Simulation summary

TlPbBr3 in Pm-3m by r²SCAN → average volume per atom 40.6 Å³ per atom
SnHg2Cd3Se6 in C2 by HSE06 → calculated band gap E_g 0.00 eV
ordered PbZnSe0.5Te1.5 in P-4m2 by HSE06 → calculated band gap E_g 0.52 eV
SrAg4 in I4/mmm by PET-MAD-S 1.6 (machine-learned potential) → heat of formation -0.12 eV/atom
MnSbS2Br in C2/m by r²SCAN → average volume per atom 23.5 Å³ per atom; vs experimental value: volume = 23.38 Å³/atom (diffraction)
C17H22B10 in P-1, at p = 2 GPa by LDA → calculated band gap E_g 1.74 eV
BaSrZr2O6 in Pmm2 by PBEsol → elastic Debye temperature θ_D 513.9 K
Y4Rh3Pt in P4/mmm, under biaxial strain of +2% in the (110) plane by PBEsol (remark: doubtful) → strain energy 7.301 meV atom⁻¹
ordered Sc2SnTe0.25Se0.75 in R-3m by PBEsol → lowest ω_opt(Γ) (< 0 if imaginary) 44.14 cm^-1
CI3F3Si in C2/m, at p = 4.5 GPa by HSE06+D3 → longest I bond length in the first coordination shell 2.378 Å, change in cell volume -28.26 %
Li2MgSiTe4 in I-4, constrained to the Li2MgGeTe4 lattice by HSE12 → calculated band gap E_g 2.89 eV
C20H8Cl2Mn2O8S2 in P-1 by rVV10 → G_H 5.22 GPa, aggregate Young's modulus Y (VRH) 13.83 GPa, Hill-averaged Poisson ratio 0.326
ordered Sr0.5Ca0.5Ti2O5 in P1, under biaxial strain of -2% in the (100) plane by WC (remark: doubtful) → orientationally averaged effective hole mass (harmonic average) 3.863 m_0
SnO2 in I4/m, +2.25% [100]/[001] shear strain by r²SCAN → calculated direct gap E_g,dir 2.764 eV; vs experimental value: unstrained SnO2 (P42/mnm): band gap = 3.6 eV (300 K, optical)
Ba2Ag4InSn3 in P-4m2 by r²SCAN → calculated band gap E_g 0.00 eV
Mn2CoSi3 in Cmmm by PBEsol+DMFT → maximum PM-phase persistent d-shell moment 1.419 Bohr magnetons, max. instantaneous d moment 2.273 Bohr magnetons